Simulation summary

Tl2ZnF4 [I4/mmm], (001) surface, 20.7 Å film
functional: HSE06
calculated smallest direct gap: 5.005 eV

monoclinic IrSiTe [P21/c, monoclinic]
functional: LAK
calculated smallest direct gap: 1.547 eV

monoclinic ordered In0.5Al0.5S(100) surface [C2, monoclinic], 5.0-Å-thick slab
functional: HSE06
calculated smallest direct gap: 3.669 eV

orthorhombic ordered GaP0.2As0.8(100) surface [Imm2, orthorhombic], 4.0-Å-thick slab
functional: HSE06@PBE
calculated smallest direct gap: 2.338 eV
experiment: GaP0.2As0.8 (alloy, F-43m): band gap 1.67 eV (polycrystal, 1e+17 carriers per cm³, 300 K, direct, electroreflectance)

antifluorite Rb2O [Fm-3m], (110) surface, 4.7 Å film
functional: r2SCAN+SOC
calculated smallest direct gap: 1.030 eV

trigonal ordered Cs1.5Rb0.5KSb(11-20) surface [P3m1, trigonal], 9.2-Å-thick slab
functional: PBEsol
remark: doubtful: the gap is so narrow that the bands may be crossed or inverted
calculated smallest direct gap: 0.040 eV

scheelite-type CaMoO4(001) surface, 8.5-Å-thick slab
functional: WC
calculated smallest direct gap: 3.373 eV
experiment: bulk CaMoO4 (tetragonal scheelite, I41/a): band gap 3.79 eV (powder, UV-vis diffuse reflectance)

Sc2TiO5 [Cmcm], (001) surface, 20.0 Å film
functional: HSE06
calculated smallest direct gap: 5.068 eV

Rb2CdZn2S4 [C2/m], (010) surface, 7.7 Å film
functional: HSE06
calculated smallest direct gap: 2.615 eV

monoclinic BiFO3S(110) surface [P21/m, monoclinic], 7.6-Å-thick slab
functional: LDA
calculated smallest direct gap: 3.258 eV

monoclinic AsGe3P2 [C2/m, monoclinic]
functional: HSE06+D3(BJ)
calculated smallest direct gap: 1.312 eV

trigonal ordered Cd0.5Hg0.5S0.25Se0.75(11-20) surface [P3m1, trigonal], 8.6-Å-thick slab
functional: HSE06
calculated smallest direct gap: 1.994 eV

monoclinic ordered Ga0.4Al0.6N(100) surface [C2/m, monoclinic], 9.8-Å-thick slab
functional: r²SCAN
calculated smallest direct gap: 2.805 eV
experiment: Ga0.4Al0.6N (alloy, wurtzite, P63mc): band gap 4.72 eV (film, 295 K, optical transmission)

rhombohedral LaPSZn [R-3m, rhombohedral]
functional: HSE06
calculated smallest direct gap: 0.953 eV
hole mass (harmonic mean over directions): 0.418 m_e

monoclinic Bi3GaO6 [P21/c, monoclinic]
functional: PBEsol
calculated smallest direct gap: 2.097 eV

monoclinic FI2KSn [P21/m, monoclinic], 2D form, 2 ML
functional: HSE06+D3
calculated smallest direct gap: 3.458 eV

wurtzite MgS(11-20) surface [P63mc, hexagonal], 18.1-Å-thick slab
functional: HSE06
calculated smallest direct gap: 4.528 eV

monoclinic InS4Tl5 [C2/m, monoclinic], 2D form, 1-layer-thick film
functional: rev-vdW-DF2
calculated smallest direct gap: 1.179 eV

orthorhombic Cd3PbSe2Te2 [Amm2, orthorhombic]
functional: PBEsol
calculated smallest direct gap: 1.234 eV

monoclinic AgBrH3N(010) surface [P21/m, monoclinic], 14.8-Å-thick slab
functional: r2SCAN+D3(BJ)-ATM
calculated smallest direct gap: 2.795 eV

tetragonal AlNaSe2(110) surface [I-42d, tetragonal], 4.7-Å-thick slab
functional: HSE06
calculated smallest direct gap: 3.816 eV

orthorhombic BeBr3Cs [Cmc21, orthorhombic]
functional: N12-SX
calculated smallest direct gap: 5.907 eV

rhombohedral BeHgS2(11-20) surface [R3m, rhombohedral], 3.7-Å-thick slab
functional: HSE12
calculated smallest direct gap: 3.873 eV

In2Ga3As3Sb2 [Imm2], (100) surface, 4.2 Å film
functional: HSE06
calculated smallest direct gap: 1.984 eV